We ran r²SCAN on CdSnPSb (P1, no. 1) and found that its unit-cell parameter a is 6.256 Å, its unit-cell parameter b is 6.256 Å and its c-axis length is 7.467 Å.
We ran GGA-PBEsol on CeAgAs2 (P4/nmm, no. 129) and found that its unit-cell parameter a is 4.034 Å and its c-axis length is 9.972 Å. Experimentally, it has a = 4.078, c = 10.526 Å (diffraction).
When FeCo4 (I4/m, no. 87) is calculated with GGA-PBEsol, the unit-cell parameter a is 6.239 Å, the c-axis length is 2.758 Å, the density ρ is 9.021 g/cm³, the average nearest-neighbor distance is 2.380 Å and the minimum distance between any two atoms is 2.380 Å.
We ran r²SCAN on ZrTiPd2Cu2Al2 (P-4m2, no. 115) and found that its unit-cell parameter a is 4.366 Å and its c-axis length is 6.307 Å.
When vanadium at the Sn position in NiAs-type SnCu (P63/mmc, no. 194) (1 in every 16 substituted) is calculated with r²SCAN, the unit-cell parameter a is 4.125 Å, the c-axis length is 4.997 Å, the mean distance between the dopant and its 6 nearest neighbours is 2.699 Å and the atomic volume change ΔΩ/Ω0 is -0.894 %.
When Al substituting for Fe in Fe2Co3Pt3 (Pmmm) (1 in 8) is calculated with r²SCAN, the unit-cell parameter a is 3.618 Å, the unit-cell parameter b is 3.786 Å, the c-axis length is 7.659 Å, the mean distance between the dopant and its 12 nearest neighbours is 2.664 Å and the atomic volume change ΔΩ/Ω0 is 0.269 %.
We ran r²SCAN on SnGe15 (Amm2, no. 38) and found that its unit-cell parameter a is 4.058 Å, its unit-cell parameter b is 8.118 Å and its c-axis length is 22.87 Å.
When Hf at the vanadium position in ScVO4 (Cmcm, no. 63) (1 in every 6 substituted) is calculated with r²SCAN, the unit-cell parameter a is 5.725 Å, the unit-cell parameter b is 8.513 Å, the c-axis length is 6.513 Å, the mean distance between the dopant and its 4 nearest neighbours is 1.938 Å and the atomic volume change ΔΩ/Ω0 is 1.659 %.